Relaxed structures from a DFT study of interstitial Ag in WO3 (P21/c)

They can include metastable forms and reference structures, such as a clean host or a free molecule. Learned potentials proposed many of the starting structures, and made any amorphous part.

A periodic cell (AgO48W16, charge +1), relaxed in r2SCAN with forces of up to 0.32 eV/Å left:
65
Lattice="0 -10.3897 0 10.5708 0 0.0118 5.0934 -5.1948 7.7434" pbc="T T T"
O 3.951 -6.815 0.026
O 3.928 -1.635 0.044
O 9.225 -6.811 0.067
O 9.231 -1.641 0.075
O 7.7 -10.605 1.711
O 5.02 -10.188 1.71
O 10.272 -10.19 1.7
W 6.585 -9.204 1.703
W 11.687 -9.079 1.725
O 2.406 -5.395 1.668
O 7.665 -5.366 1.741
O 4.99 -4.982 1.665
O 10.286 -4.988 1.705
W 1.251 -4.02 1.65
W 6.432 -3.887 1.67
O 2.4 -10.553 1.754
O 5.446 -2.358 2.134
W 9.224 -11.838 2.22
W 3.807 -11.734 2.217
O 2.768 -7.976 2.202
O 8.057 -8.001 2.205
O 5.458 -7.571 2.188
O 10.712 -7.555 2.165
W 3.938 -6.585 2.236
W 9.087 -6.492 2.203
O 2.768 -2.819 2.196
O 8.062 -2.825 2.215
O 10.766 -2.384 2.194
O 6.465 -9.432 3.834
O 11.749 -9.42 3.836
O 6.433 -4.234 3.816
O 11.773 -4.235 3.827
O 3.866 -11.399 3.933
O 9.167 -11.388 3.929
O 3.874 -6.153 3.933
O 9.134 -6.176 3.925
O 7.559 -12.805 5.535
W 6.386 -8.993 5.537
O 7.551 -7.609 5.54
O 12.856 -7.596 5.543
W 6.465 -3.86 5.522
W 11.715 -3.81 5.53
O 4.877 -13.246 5.617
O 10.167 -13.239 5.579
O 12.85 -12.8 5.568
W 11.809 -9.059 5.553
O 10.177 -8.055 5.607
O 4.855 -8.031 5.556
W 9.099 -11.559 6.034
O 13.23 -10.23 6.025
O 7.922 -5.052 6.007
W 14.443 -11.679 6.092
O 5.34 -10.621 6.064
O 10.624 -10.608 6.059
O 7.935 -10.2 6.055
W 9.165 -6.54 6.055
W 14.382 -6.398 6.112
O 5.328 -5.422 6.077
O 10.609 -5.428 6.053
O 13.212 -5.025 6.085
Ag 8.948 -14.305 7.747
O 6.386 -13.974 7.72
O 11.689 -14.001 7.72
O 6.38 -8.786 7.685
O 11.685 -8.769 7.693

A periodic cell (AgO48W16, charge +3), relaxed in r2SCAN with forces of up to 0.28 eV/Å left:
65
Lattice="0 -10.3897 0 10.5708 0 0.0118 5.0934 -5.1948 7.7434" pbc="T T T"
O 1.306 -8.807 0.014
O 3.968 -1.16 0.019
O 9.293 -6.738 0.117
O 9.278 -1.645 0.096
O 2.449 -5.42 1.571
O 4.989 -5.009 1.609
O 7.657 -10.647 1.738
O 10.236 -10.18 1.743
W 6.72 -9.125 1.711
W 1.37 -3.988 1.653
W 6.43 -3.929 1.696
O 4.902 -9.997 1.8
W 11.684 -9.116 1.753
O 7.678 -5.374 1.781
O 2.349 -10.541 1.882
O 10.317 -4.957 1.86
O 2.826 -2.769 1.962
O 8.122 -8.003 2.072
O 5.436 -2.32 2.099
W 9.228 -11.863 2.245
W 3.874 -11.676 2.239
O 5.495 -7.549 2.188
O 10.705 -7.54 2.228
W 9.2 -6.407 2.173
O 10.768 -2.397 2.218
O 2.756 -7.989 2.252
W 3.946 -6.635 2.255
O 8.061 -2.832 2.262
O 6.579 -9.396 3.843
O 6.389 -4.241 3.821
O 12.002 -4.203 3.782
O 11.662 -9.381 3.929
O 3.901 -6.164 3.935
O 3.829 -11.505 3.967
O 9.175 -11.398 3.983
O 9.023 -6.254 3.965
O 10.249 -13.27 5.439
O 7.515 -12.773 5.48
O 4.909 -8.064 5.539
W 11.685 -3.976 5.497
W 6.435 -3.814 5.527
W 6.307 -9.191 5.574
W 11.869 -9.065 5.634
O 12.878 -7.592 5.581
O 4.859 -13.283 5.666
O 12.847 -12.805 5.735
O 7.563 -7.618 5.747
O 10.166 -8.067 5.807
O 10.692 -5.489 5.823
O 5.349 -10.704 5.929
W 9.069 -6.642 5.876
W 9.141 -11.632 6.001
O 8.101 -4.839 6.003
W 14.3 -11.783 6.115
O 13.296 -10.196 6.052
W 14.459 -6.401 6.136
O 5.448 -5.475 6.096
O 13.329 -5.004 6.091
O 10.643 -10.659 6.163
O 7.982 -10.261 6.162
Ag 9.032 -14.697 7.743
O 11.643 -14.102 7.709
O 9.061 -12.509 7.651
O 6.285 -8.868 7.679
O 11.746 -8.787 7.736

A periodic cell (AgO48W16, charge +3, atomic moments summing to 1.8 μB), relaxed in r2SCAN with forces of up to 0.20 eV/Å left:
65
Lattice="0 -10.3897 0 10.5708 0 0.0118 5.0934 -5.1948 7.7434" pbc="T T T"
O 1.305 -8.697 0.046
O 4.001 -1.697 0.046
O 9.252 -6.832 0.086
O 9.229 -1.624 0.107
Ag 3.467 -9.114 0.307
O 2.414 -10.541 1.608
O 4.978 -10.123 1.6
O 7.679 -10.609 1.727
O 10.242 -10.159 1.738
W 6.618 -9.169 1.688
O 2.42 -5.394 1.674
O 7.63 -5.362 1.688
O 4.977 -4.952 1.652
O 10.283 -4.995 1.694
W 1.252 -4.019 1.657
W 6.441 -3.869 1.659
W 11.6 -9.03 1.85
W 9.204 -11.859 2.226
W 3.863 -11.754 2.221
O 2.807 -8.008 2.185
O 8.066 -7.974 2.233
O 5.47 -7.541 2.177
W 3.981 -6.532 2.235
W 9.042 -6.424 2.224
O 2.757 -2.769 2.22
O 8.05 -2.846 2.241
O 10.747 -2.389 2.196
O 5.466 -2.333 2.191
O 10.699 -7.527 2.258
O 11.809 -9.469 3.824
O 6.452 -9.411 3.829
O 6.46 -4.284 3.826
O 11.773 -4.24 3.824
O 9.17 -11.393 3.939
O 3.859 -11.334 3.912
O 3.881 -6.158 3.934
O 9.083 -6.087 3.937
O 7.577 -12.826 5.518
O 12.885 -12.808 5.548
W 6.41 -8.979 5.537
O 10.221 -8.035 5.548
O 7.576 -7.581 5.546
O 12.887 -7.613 5.541
W 6.469 -3.854 5.518
W 11.728 -3.805 5.524
O 4.911 -13.233 5.599
O 10.188 -13.23 5.58
W 11.854 -9.066 5.565
O 4.884 -8.006 5.586
W 9.118 -11.572 6.018
W 14.456 -11.685 6.117
O 5.323 -10.598 6.071
O 10.61 -10.58 6.088
O 7.932 -10.222 6.061
O 13.218 -10.239 6.071
W 9.215 -6.56 6.074
W 14.41 -6.39 6.144
O 5.352 -5.403 6.116
O 10.617 -5.413 6.085
O 13.223 -5.035 6.081
O 7.976 -4.985 6.189
O 11.738 -13.96 7.728
O 9.05 -12.139 7.745
O 6.403 -8.782 7.702
O 11.674 -8.723 7.695

A periodic cell (AgO48W16, charge -1), relaxed in r2SCAN with forces of up to 0.24 eV/Å left:
65
Lattice="0 -10.3897 0 10.5708 0 0.0118 5.0934 -5.1948 7.7434" pbc="T T T"
O 3.991 -6.842 0.04
O 9.217 -6.839 0.041
O 3.961 -1.661 0.058
O 9.261 -1.654 0.065
O 2.425 -10.586 1.682
O 7.704 -10.563 1.664
O 5.044 -10.203 1.688
O 10.329 -10.212 1.719
W 1.286 -9.155 1.72
W 6.559 -9.095 1.671
O 2.427 -5.358 1.667
O 7.707 -5.378 1.67
O 5.045 -5.005 1.696
O 10.334 -5.005 1.708
W 6.57 -3.926 1.662
W 1.264 -3.846 1.695
W 3.958 -11.709 2.208
W 9.174 -11.695 2.211
O 2.759 -7.968 2.2
O 8.034 -7.969 2.21
O 5.418 -7.602 2.206
O 10.691 -7.61 2.183
W 3.936 -6.5 2.224
W 9.201 -6.508 2.224
O 2.766 -2.775 2.217
O 8.039 -2.783 2.203
O 5.433 -2.415 2.19
O 10.694 -2.404 2.219
O 6.496 -9.457 3.819
O 11.787 -9.441 3.83
O 6.506 -4.269 3.813
O 11.793 -4.279 3.837
O 3.889 -11.325 3.921
O 9.127 -11.319 3.925
O 3.863 -6.111 3.93
O 9.152 -6.128 3.933
O 10.243 -13.173 5.54
O 12.891 -12.816 5.539
W 6.437 -9.056 5.523
W 11.734 -9.054 5.549
O 4.944 -7.974 5.542
O 7.612 -7.614 5.535
W 6.448 -3.907 5.524
W 11.716 -3.913 5.55
O 4.959 -13.177 5.567
O 7.618 -12.823 5.56
O 10.231 -7.978 5.564
O 12.895 -7.599 5.552
W 14.323 -11.694 6.05
O 10.619 -10.574 6.044
W 9.124 -11.67 6.053
O 5.314 -10.564 6.06
O 7.945 -10.213 6.076
O 13.227 -10.209 6.058
W 9.083 -6.486 6.085
W 14.376 -6.47 6.094
O 5.328 -5.389 6.051
O 10.606 -5.387 6.066
O 7.94 -5.031 6.078
O 13.231 -5.015 6.102
O 6.403 -13.974 7.716
O 11.677 -13.918 7.7
Ag 6.439 -11.689 7.73
O 6.399 -8.704 7.711
O 11.691 -8.746 7.689

A periodic cell (AgO48W16, charge +2, atomic moments summing to 0.9 μB), relaxed in r2SCAN with forces of up to 0.19 eV/Å left:
65
Lattice="0 -10.3897 0 10.5708 0 0.0118 5.0934 -5.1948 7.7434" pbc="T T T"
Ag 3.851 -9.384 0.03
O 3.936 -1.535 0.029
O 9.229 -6.818 0.088
O 9.239 -1.628 0.069
O 2.427 -5.394 1.628
O 4.987 -4.982 1.632
O 7.677 -10.613 1.718
O 2.406 -10.545 1.743
O 10.259 -10.186 1.719
W 6.632 -9.152 1.712
W 11.654 -9.053 1.73
O 7.66 -5.361 1.746
O 10.294 -4.985 1.709
W 1.269 -4.008 1.654
W 6.395 -3.861 1.662
O 4.977 -10.096 1.761
O 5.437 -2.321 2.104
W 9.214 -11.842 2.222
W 3.793 -11.707 2.24
O 2.768 -7.994 2.197
O 8.079 -8.001 2.203
O 5.473 -7.548 2.176
O 10.709 -7.543 2.174
W 3.926 -6.602 2.225
W 9.078 -6.437 2.193
O 2.784 -2.805 2.187
O 8.054 -2.826 2.203
O 10.76 -2.389 2.193
O 11.752 -9.435 3.849
O 6.409 -4.218 3.794
O 11.812 -4.228 3.811
O 9.152 -11.403 3.939
O 6.492 -9.416 3.852
O 3.855 -6.159 3.917
O 9.119 -6.173 3.932
O 3.863 -11.404 3.957
O 7.516 -12.778 5.519
O 12.843 -7.604 5.547
W 6.46 -3.844 5.507
W 11.726 -3.806 5.513
O 4.856 -13.258 5.615
O 10.161 -13.258 5.554
O 12.844 -12.786 5.583
W 11.856 -9.1 5.569
W 6.399 -8.991 5.556
O 10.157 -8.085 5.633
O 4.854 -8.037 5.565
O 7.536 -7.564 5.572
W 9.1 -11.583 6.033
O 13.248 -10.231 6.049
W 9.204 -6.585 6
O 10.618 -5.439 6.009
O 7.974 -4.944 6.006
W 14.463 -11.703 6.111
O 5.338 -10.621 6.078
O 10.622 -10.623 6.087
O 7.943 -10.197 6.085
W 14.393 -6.399 6.107
O 5.347 -5.429 6.06
O 13.213 -5.022 6.076
O 6.375 -13.978 7.723
O 11.667 -14.003 7.726
O 9.033 -12.18 7.73
O 6.374 -8.764 7.694
O 11.687 -8.767 7.688

A periodic cell (AgO48W16, charge +3), relaxed in r2SCAN with forces of up to 0.21 eV/Å left:
65
Lattice="0 -10.3897 0 10.5708 0 0.0118 5.0934 -5.1948 7.7434" pbc="T T T"
O 3.912 -6.758 0.048
O 9.265 -6.82 0.043
O 6.453 -3.632 0.024
O 3.974 -1.58 0.081
O 9.292 -1.512 0.084
O 2.299 -10.619 1.575
O 5.034 -10.118 1.555
W 1.241 -9.185 1.619
W 6.452 -9.005 1.598
O 7.67 -5.411 1.675
O 10.257 -4.931 1.687
W 6.675 -3.935 1.735
W 11.644 -3.786 1.703
O 7.642 -10.578 1.78
O 10.226 -10.097 1.794
O 2.353 -5.385 1.804
W 3.848 -6.343 1.943
O 4.953 -4.929 1.896
O 5.499 -7.504 2.001
W 3.94 -11.773 2.102
O 2.902 -8.15 2.064
O 8.107 -2.803 2.118
O 10.723 -2.286 2.135
W 9.08 -11.578 2.202
O 8.129 -8.017 2.16
O 10.825 -7.509 2.198
W 9.253 -6.614 2.228
O 2.779 -2.761 2.235
O 5.452 -2.334 2.263
O 3.837 -10.895 3.741
O 6.475 -9.323 3.824
Ag 3.816 -8.684 3.824
O 6.552 -4.184 3.825
O 11.72 -4.185 3.797
O 11.801 -9.336 3.868
O 3.818 -6.647 3.856
O 9.137 -6.185 3.931
O 9.114 -11.409 3.953
O 4.848 -13.184 5.441
O 12.877 -12.779 5.455
W 11.849 -3.862 5.515
W 6.38 -3.764 5.526
O 10.176 -13.261 5.635
O 7.536 -12.758 5.609
W 6.615 -9.098 5.57
W 11.627 -8.977 5.594
O 4.759 -8.196 5.62
O 10.093 -8.032 5.592
O 7.52 -7.549 5.613
O 12.783 -7.592 5.742
O 5.335 -5.451 5.933
O 13.286 -5.048 5.886
W 9.2 -11.751 5.994
O 5.359 -10.632 6.029
O 10.615 -10.647 6.034
O 7.996 -10.199 5.983
O 10.633 -5.406 6.036
W 14.388 -11.564 6.102
O 13.197 -10.204 6.092
W 14.443 -6.486 6.1
W 9.092 -6.34 6.082
O 7.934 -4.97 6.079
O 11.811 -13.967 7.62
O 6.261 -13.965 7.651
O 6.394 -8.775 7.7

A periodic cell (AgO48W16, charge +3), relaxed in r2SCAN with forces of up to 0.19 eV/Å left:
65
Lattice="0 -10.3897 0 10.5708 0 0.0118 5.0934 -5.1948 7.7434" pbc="T T T"
O 9.282 -6.798 0.031
O 3.944 -1.655 0.015
O 4.073 -6.655 0.095
O 9.283 -1.586 0.083
O 2.328 -10.626 1.639
W 6.588 -3.727 1.627
O 7.699 -10.65 1.738
O 5.021 -10.125 1.676
W 6.7 -9.163 1.685
W 11.686 -8.997 1.714
O 2.392 -5.469 1.744
O 7.592 -5.408 1.746
O 10.299 -4.949 1.71
W 1.35 -4.011 1.7
O 10.266 -10.139 1.757
O 4.906 -4.83 1.917
O 5.534 -2.29 1.999
W 3.84 -11.489 2.1
O 2.846 -8.101 2.079
O 5.535 -7.56 2.138
O 10.764 -7.521 2.13
O 8.16 -2.87 2.121
W 9.329 -11.775 2.213
O 8.144 -8.003 2.156
W 3.969 -6.69 2.164
W 9.089 -6.38 2.168
O 10.834 -2.355 2.193
O 2.915 -2.884 2.328
Ag 4.408 -3.84 3.612
O 3.896 -11.297 3.844
O 6.498 -9.381 3.823
O 11.848 -9.396 3.761
O 9.171 -11.459 3.932
O 3.881 -6.296 3.903
O 9.167 -6.159 3.901
O 11.754 -4.221 3.857
O 6.446 -4.147 3.878
O 4.79 -13.286 5.432
O 12.851 -12.774 5.538
W 11.871 -9.085 5.491
W 6.463 -8.986 5.535
O 10.218 -8.093 5.547
O 7.58 -7.561 5.544
O 4.9 -8.055 5.635
O 12.877 -7.611 5.576
W 11.725 -3.788 5.565
O 10.156 -13.243 5.66
O 7.573 -12.753 5.676
W 6.642 -3.892 5.729
O 5.414 -10.646 6.042
O 10.714 -10.628 5.972
O 8.021 -10.17 6.013
O 13.307 -10.215 5.99
W 9.263 -6.592 6.036
O 5.371 -5.421 6.04
O 8.013 -4.99 5.975
O 13.259 -5.027 6.006
W 9.175 -11.56 6.082
W 14.489 -11.65 6.058
W 14.43 -6.417 6.106
O 10.644 -5.454 6.078
O 11.697 -8.836 7.641
O 6.295 -13.955 7.666
O 11.781 -14.012 7.711
O 6.501 -8.796 7.739

A periodic cell (AgO48W16, charge +3, atomic moments summing to 1.8 μB), relaxed in r2SCAN with forces of up to 0.25 eV/Å left:
65
Lattice="0 -10.3897 0 10.5708 0 0.0118 5.0934 -5.1948 7.7434" pbc="T T T"
O 3.936 -6.369 0.045
O 3.965 -1.634 0.014
O 9.242 -6.89 0.051
O 9.291 -1.149 0.087
O 2.339 -10.614 1.586
O 5.002 -10.157 1.553
W 1.293 -9.158 1.63
W 6.417 -9.037 1.612
O 10.251 -4.987 1.622
O 7.655 -5.443 1.655
W 6.671 -3.95 1.696
W 11.634 -3.854 1.682
O 5.452 -7.509 1.845
O 8.105 -2.792 1.826
O 2.861 -8.047 1.851
O 10.717 -2.324 1.925
O 7.616 -10.552 2.048
O 2.336 -5.378 1.987
O 10.29 -10.114 2.079
W 3.85 -6.344 2.087
O 4.989 -4.931 2.093
W 3.926 -1.453 2.064
W 9.1 -11.572 2.198
O 8.058 -8.028 2.249
O 10.776 -7.547 2.214
W 9.208 -6.646 2.219
O 2.776 -2.816 2.182
O 5.468 -2.359 2.169
O 3.835 -11.164 3.778
O 6.066 -9.159 3.846
O 6.732 -4.013 3.81
O 11.545 -4.038 3.787
O 9.134 -11.765 3.946
O 12.158 -9.161 3.888
Ag 3.837 -8.973 3.854
O 3.834 -6.718 3.91
O 9.123 -6.144 3.912
O 4.859 -13.186 5.417
O 12.835 -12.756 5.489
O 10.141 -8.014 5.476
W 11.837 -3.854 5.514
W 6.414 -3.728 5.519
O 7.97 -10.168 5.645
W 6.574 -9.056 5.626
W 11.68 -8.922 5.643
O 7.514 -7.536 5.559
O 13.29 -5.008 5.673
O 7.524 -12.722 5.822
O 10.634 -10.611 5.795
O 5.378 -5.419 5.785
O 10.171 -13.267 5.907
O 4.775 -8.11 5.89
W 9.229 -11.721 6.024
O 12.787 -7.539 5.952
W 9.097 -6.328 6.037
O 10.65 -5.421 6.024
W 14.39 -11.597 6.113
O 5.346 -10.638 6.061
O 13.23 -10.203 6.112
W 14.486 -6.428 6.077
O 7.953 -4.951 6.086
O 6.126 -14.081 7.661
O 11.925 -14.124 7.654
O 11.408 -8.968 7.713
O 6.541 -8.917 7.668

A periodic cell (AgO48W16, charge +2, atomic moments summing to 0.9 μB), relaxed in r2SCAN with forces of up to 0.15 eV/Å left:
65
Lattice="0 -10.3897 0 10.5708 0 0.0118 5.0934 -5.1948 7.7434" pbc="T T T"
O 9.284 -6.789 0.045
O 4 -1.637 0.017
O 9.271 -1.583 0.033
O 4.001 -6.733 0.071
O 2.427 -10.594 1.633
O 7.671 -5.4 1.605
O 10.322 -4.957 1.624
W 6.559 -3.984 1.601
W 1.162 -3.826 1.612
O 7.666 -10.566 1.727
O 5.002 -10.151 1.665
W 1.366 -9.152 1.668
W 6.385 -8.999 1.677
O 2.388 -5.358 1.74
O 5 -4.937 1.728
O 10.301 -10.137 1.765
W 9.125 -11.547 2.071
O 2.817 -7.985 2.14
O 5.454 -7.507 2.135
W 9.238 -6.615 2.133
O 8.142 -2.859 2.062
O 2.823 -2.809 2.144
O 10.753 -2.346 2.092
W 3.972 -11.81 2.194
O 8.087 -8 2.186
O 10.771 -7.559 2.2
W 3.802 -6.41 2.187
O 5.527 -2.347 2.167
O 6.492 -9.405 3.786
O 11.843 -9.403 3.805
O 9.147 -5.977 3.819
O 6.548 -4.168 3.828
O 11.775 -4.157 3.837
O 9.133 -11.519 3.874
O 3.871 -11.375 3.895
O 3.859 -6.166 3.923
Ag 9.123 -3.578 3.86
O 4.867 -13.216 5.549
W 6.556 -9.053 5.503
W 11.716 -8.963 5.504
O 10.17 -8.002 5.462
O 7.601 -7.593 5.482
O 10.146 -13.289 5.641
O 7.571 -12.783 5.623
O 12.856 -12.748 5.581
O 4.914 -8.052 5.575
O 12.86 -7.56 5.566
W 11.908 -3.886 5.579
W 6.394 -3.788 5.551
O 5.376 -10.604 6.016
O 10.655 -10.611 5.991
O 7.997 -10.216 5.977
W 14.508 -6.533 6.033
O 5.364 -5.424 6.021
O 10.655 -5.417 6.03
O 7.95 -5.011 6.046
O 13.288 -5.003 6.012
W 9.186 -11.645 6.093
W 14.406 -11.548 6.069
O 13.254 -10.163 6.058
W 9.135 -6.39 6.068
O 6.448 -8.753 7.633
O 11.615 -8.767 7.637
O 6.369 -13.973 7.699
O 11.687 -13.948 7.691

A periodic cell (AgO48W16, charge +2, atomic moments summing to 0.9 μB), relaxed in r2SCAN with forces of up to 0.27 eV/Å left:
65
Lattice="0 -10.3897 0 10.5708 0 0.0118 5.0934 -5.1948 7.7434" pbc="T T T"
O 3.962 -6.825 0.074
O 9.23 -6.841 0.108
O 3.982 -1.61 0.066
O 9.267 -1.603 0.091
O 2.438 -10.598 1.712
O 5.042 -10.184 1.712
O 10.334 -10.184 1.719
W 1.28 -9.209 1.683
W 6.463 -9.053 1.7
O 2.394 -5.39 1.736
O 5.053 -4.996 1.712
O 10.293 -5.003 1.713
W 6.603 -4.04 1.694
W 1.125 -3.885 1.698
O 7.708 -10.549 1.802
O 7.732 -5.433 1.751
W 3.962 -1.485 2.103
W 9.098 -11.691 2.24
O 5.463 -7.56 2.18
O 10.808 -7.567 2.215
W 3.816 -6.461 2.218
O 2.825 -2.863 2.162
O 8.095 -2.811 2.228
O 5.507 -2.401 2.163
O 10.759 -2.37 2.17
O 2.851 -8.037 2.301
O 8.102 -8.025 2.275
W 9.256 -6.642 2.274
O 11.797 -4.212 3.848
O 3.882 -11.393 3.866
O 6.433 -9.406 3.916
O 11.776 -9.402 3.881
O 3.881 -6.122 3.938
O 6.51 -4.207 3.861
O 9.194 -11.377 3.963
O 9.214 -6.19 3.981
Ag 3.968 -9.273 4.124
O 10.204 -13.257 5.629
O 4.895 -13.224 5.597
O 7.587 -12.76 5.576
O 12.88 -12.774 5.575
W 11.714 -8.976 5.598
O 4.899 -7.993 5.566
O 10.167 -8.033 5.631
O 7.6 -7.566 5.589
O 12.865 -7.576 5.598
W 6.481 -3.79 5.566
W 11.836 -3.846 5.563
W 6.637 -9.067 5.659
O 8.014 -10.198 6.04
O 13.315 -10.196 5.98
W 9.244 -11.724 6.103
O 5.373 -10.629 6.122
O 10.672 -10.628 6.118
W 9.162 -6.363 6.083
W 14.478 -6.416 6.13
O 5.389 -5.396 6.11
O 10.684 -5.413 6.097
O 7.995 -4.979 6.069
O 13.271 -4.997 6.07
W 14.461 -11.663 6.151
O 6.445 -13.96 7.725
O 11.719 -13.95 7.728
O 6.377 -8.765 7.702
O 11.755 -8.83 7.72

A periodic cell (AgO48W16, charge +2, atomic moments summing to 0.9 μB), relaxed in r2SCAN with forces of up to 0.17 eV/Å left:
65
Lattice="0 -10.3897 0 10.5708 0 0.0118 5.0934 -5.1948 7.7434" pbc="T T T"
O 9.258 -6.835 0.025
O 3.956 -6.729 0.049
O 3.972 -1.592 0.052
O 9.281 -1.485 0.093
O 2.335 -10.606 1.597
O 5.008 -10.143 1.611
W 1.267 -9.163 1.612
W 6.422 -9.02 1.626
O 7.664 -5.422 1.645
O 10.244 -4.949 1.667
W 6.663 -3.936 1.701
W 11.637 -3.812 1.698
O 7.634 -10.574 1.791
O 10.25 -10.11 1.805
O 2.343 -5.381 1.781
O 4.975 -4.928 1.848
O 2.842 -8.069 2.028
O 5.459 -7.527 2.046
W 3.831 -6.334 2.056
O 8.102 -2.805 2.105
O 10.72 -2.308 2.134
W 3.927 -1.425 2.125
W 9.085 -11.572 2.199
O 8.095 -8.02 2.163
O 10.79 -7.525 2.181
W 9.224 -6.618 2.208
O 2.778 -2.806 2.198
O 5.463 -2.359 2.214
O 3.83 -11.131 3.8
O 6.45 -9.327 3.836
Ag 3.809 -8.782 3.847
O 6.566 -4.184 3.813
O 11.718 -4.192 3.8
O 9.118 -11.41 3.948
O 11.827 -9.329 3.853
O 3.827 -6.442 3.884
O 9.125 -6.174 3.908
O 4.852 -13.194 5.444
O 12.854 -12.776 5.482
W 11.846 -3.874 5.524
W 6.4 -3.761 5.514
O 10.173 -13.259 5.64
O 7.538 -12.744 5.612
W 6.608 -9.084 5.584
W 11.646 -8.97 5.58
O 10.111 -8.021 5.562
O 7.533 -7.541 5.59
O 4.825 -8.108 5.682
O 12.81 -7.578 5.708
O 13.277 -5.022 5.927
W 9.212 -11.743 6.031
O 5.349 -10.619 6.025
O 10.63 -10.625 6.016
O 7.99 -10.186 5.984
O 5.35 -5.422 5.958
O 10.637 -5.414 6.029
W 14.391 -11.579 6.079
O 13.213 -10.197 6.066
W 14.47 -6.479 6.102
W 9.092 -6.347 6.072
O 7.945 -4.958 6.07
O 6.26 -13.974 7.643
O 11.758 -13.978 7.645
O 6.403 -8.781 7.699
O 11.581 -8.807 7.728

A periodic cell (AgO48W16, charge +2, atomic moments summing to 0.9 μB), relaxed in r2SCAN with forces of up to 0.18 eV/Å left:
65
Lattice="0 -10.3897 0 10.5708 0 0.0118 5.0934 -5.1948 7.7434" pbc="T T T"
O 3.946 -6.775 0.061
O 9.263 -6.767 0.091
O 4.032 -1.619 0.073
O 9.208 -1.58 0.063
O 2.333 -10.567 1.7
O 7.666 -10.544 1.719
O 4.981 -10.153 1.744
O 10.263 -10.13 1.725
W 6.495 -9.153 1.663
W 11.657 -8.993 1.719
O 2.346 -5.401 1.695
O 7.634 -5.34 1.739
O 4.947 -4.941 1.725
W 1.204 -4.002 1.673
W 6.411 -3.891 1.685
O 10.234 -4.944 1.768
W 3.695 -11.662 2.115
O 2.771 -2.821 2.099
W 9.201 -11.783 2.207
O 2.764 -8.003 2.185
O 8.036 -7.955 2.183
O 5.451 -7.531 2.187
O 10.701 -7.491 2.208
W 3.893 -6.589 2.225
W 9.046 -6.471 2.248
O 8.049 -2.785 2.189
O 5.502 -2.307 2.239
O 10.753 -2.339 2.169
O 11.789 -9.406 3.848
O 11.776 -4.151 3.837
O 3.763 -11.403 3.885
O 9.091 -11.364 3.921
O 6.502 -9.332 3.859
O 3.812 -6.168 3.932
O 6.504 -4.236 3.886
O 9.082 -6.16 3.974
Ag 6.152 -11.654 4.063
W 11.633 -3.778 5.549
O 4.868 -13.215 5.623
O 10.115 -13.202 5.557
O 7.518 -12.758 5.586
O 12.794 -12.733 5.64
W 11.856 -9.122 5.576
W 6.39 -8.894 5.604
O 10.169 -8.05 5.602
O 4.838 -7.989 5.58
O 12.814 -7.569 5.603
O 7.53 -7.507 5.642
W 6.572 -3.995 5.625
O 5.381 -10.657 5.904
O 10.631 -10.612 6.043
O 10.647 -5.415 6.029
W 14.393 -11.786 6.103
W 9.067 -11.553 6.099
O 13.285 -10.179 6.053
O 7.94 -10.144 6.064
W 9.247 -6.564 6.072
W 14.306 -6.361 6.099
O 5.314 -5.399 6.066
O 7.99 -4.996 6.101
O 13.201 -4.945 6.082
O 11.605 -13.956 7.696
O 6.341 -13.926 7.723
O 6.291 -8.832 7.675
O 11.616 -8.777 7.706

A periodic cell (AgO48W16, charge +2, atomic moments summing to 0.9 μB), relaxed in r2SCAN with forces of up to 0.22 eV/Å left:
65
Lattice="0 -10.3897 0 10.5708 0 0.0118 5.0934 -5.1948 7.7434" pbc="T T T"
O 1.393 -8.799 0.038
O 6.547 -8.783 0.01
O 3.949 -6.804 0.094
O 9.285 -6.759 0.092
O 3.977 -1.578 0.125
O 9.243 -1.647 0.085
O 7.709 -10.533 1.748
O 10.298 -10.131 1.701
O 5.027 -4.971 1.734
W 6.558 -4.007 1.707
W 1.132 -3.829 1.71
O 2.427 -10.61 1.817
O 4.999 -10.167 1.806
W 1.315 -9.193 1.758
W 6.399 -9.026 1.761
O 2.385 -5.353 1.772
O 7.718 -5.385 1.772
O 10.283 -4.952 1.768
W 3.962 -11.828 2.241
O 8.107 -7.985 2.154
O 10.783 -7.552 2.235
O 5.455 -7.526 2.196
W 3.774 -6.452 2.246
O 2.817 -2.823 2.204
O 5.508 -2.364 2.199
O 10.758 -2.313 2.171
W 9.071 -11.681 2.252
O 2.805 -7.992 2.275
W 9.258 -6.57 2.287
O 8.076 -2.793 2.264
O 6.548 -9.369 3.868
O 11.741 -9.414 3.903
O 6.454 -4.175 3.897
O 11.773 -4.176 3.868
O 3.911 -11.474 4.008
O 9.16 -11.346 3.969
O 9.162 -6.194 4
O 3.858 -6.135 3.967
O 10.151 -13.232 5.617
O 7.54 -12.756 5.598
W 6.533 -9.012 5.588
W 11.698 -8.976 5.606
O 4.886 -8.064 5.6
O 12.826 -7.573 5.59
O 7.559 -7.544 5.632
W 6.517 -3.834 5.611
W 11.725 -3.809 5.58
O 12.834 -12.769 5.654
O 10.128 -8.036 5.658
O 4.826 -13.316 5.824
W 14.418 -11.522 6.034
O 5.386 -10.615 6.044
W 9.16 -11.625 6.13
O 10.658 -10.617 6.129
O 7.977 -10.186 6.085
O 13.276 -10.15 6.087
W 14.471 -6.519 6.106
W 9.148 -6.416 6.145
O 5.365 -5.45 6.11
O 10.643 -5.419 6.097
O 7.968 -4.986 6.093
O 13.239 -5.021 6.111
Ag 14.266 -14.112 7.614
O 6.367 -8.773 7.722
O 11.713 -8.788 7.738
